Computed values

We ran r²SCAN on lithium calcium phosphate in Cmcm, #63 and found that its bulk modulus is 91 GPa. We ran HSE06, with r2SCAN's spin-orbit correction on Mg2Cd3TeS4 in Cmc21 (light: lamp, lifetime: 1, gap: HSE06, bands: semilocal) and found that its calculated band gap in the cell is 2.37 eV. When the (213) surface of chalcopyrite CdSnP2 in I-42d is calculated with r2SCAN+rVV10 (remark: may be polar), the surface energy is 0.96 J/m². As measured, MgSiP2 (I-42d) has a density of 2.29 g/cm³ (chalcopyrite, from lattice constants). When chalcopyrite MgSiP2 in I-42d is calculated with r2SCAN+rVV10, the density is 2.29 g/cm³, the energy above competing phases is -78 meV/atom and the cohesive energy is 3.95 eV/atom. When strontium disulfide in I4/mcm, #140 is calculated with r2SCAN+rVV10, the formation energy is -1.66 eV per atom. We ran r2SCAN+DMFT at 600 K with a fixed double counting on RhPt3 in I4/mmm (double counting: fixed, kelvin: 600) and found that its magnetic ions' share of the states at the poorer edge of the gap by DMFT, taken as 0 if there is no gap or a wide band sets it is 0.00 %. We ran r²SCAN on CsCl-type TiZn and found that its shear modulus is 60 GPa and its Young's modulus is 155 GPa. As measured, SrMnO3 (P63/mmc) has a volume of 11.64 Å³/atom (diffraction). We ran r²SCAN on cubic strontium manganite and found that its volume is 10.9 Å³ per atom. When YPt2 in Imma is calculated with r²SCAN, the density is 13.25 g/cm³, the cohesive energy is 6.25 eV/atom and the states at Fermi level is 0.49 per eV per atom. We ran HSE06 with spin-orbit coupling on Cu3SbTe4 in I-42m and found that its calculated band gap is 0.00 eV. When Zn2Si2AsP3 in C2 is calculated with r2SCAN+rVV10, the density is 3.81 g/cm³, the energy above competing phases is 4 meV/atom and the cohesive energy is 3.70 eV/atom. We ran r²SCAN on the (103) facet of LaMg₂H₇ in P4₁2₁2, #92 and found that its surface energy is 0.69 J/m². We ran r2SCAN+rVV10 on GeAs2Te4 in R-3m and found that its shear modulus is 22.5 GPa and its Young's modulus is 56.1 GPa. We ran r2SCAN+U on ZnCoSi₂O₆ in C2/c, #15 and found that its largest atomic moment is 2.62 μB, its magnetisation is 0.00 T and its lead of parallel spins over the best other order is -1 meV per magnetic atom. We ran r²SCAN on Tb₃Pt₂Cd₃ in P6̄2m, #189 and found that its shear modulus is 28.9 GPa and its Young's modulus is 78 GPa. When magnesium silicide in Fm3̄m, #225 is calculated with r²SCAN, the net magnetic moment is 0.00 μB per atom. When iron carbide in P6₃22, #182 is calculated with r2SCAN with spin-orbit coupling in second variation, the orbital moment of the most magnetic atom in r2SCAN is 0.058 μB. Experimentally, NaLiZnS2 (alloy, P-3m1) has a band gap of 3.41 eV (UV-Vis transmission). When NaLiZnS₂ in P3m1, #156 is calculated with HSE06, the calculated band gap is 3.07 eV. When cubic GeTe in Fm-3m (temperature: 400) is calculated with PET-MAD, by heating in classical dynamics, the temperature of its mean structure's first change of symmetry in dynamics under a universal potential is 138 K. When NaScSi₂O₆ pyroxene is calculated with diffusion Monte Carlo on cohesion (with LDA's fixed nodes, against r2SCAN), the correction by diffusion Monte Carlo to the cohesive energy is 0.02 eV per atom. When CuTaO₃ in C2/m, #12 is calculated with r²SCAN, the density is 7.08 g/cm³, the energy above competing phases is 42 meV/atom and the cohesive energy is 6.32 eV/atom. When RbAgTe in P6₃/mmc, #194 is calculated with r2SCAN+rVV10, the relative energy of the half-Heusler form is 250 meV per atom. We ran r²SCAN on ferroelectric barium aluminate and found that its net magnetic moment is 0.00 μB per atom. When orthorhombic perovskite NaOsO₃ is calculated with r²SCAN, the formation energy is -1.46 eV per atom.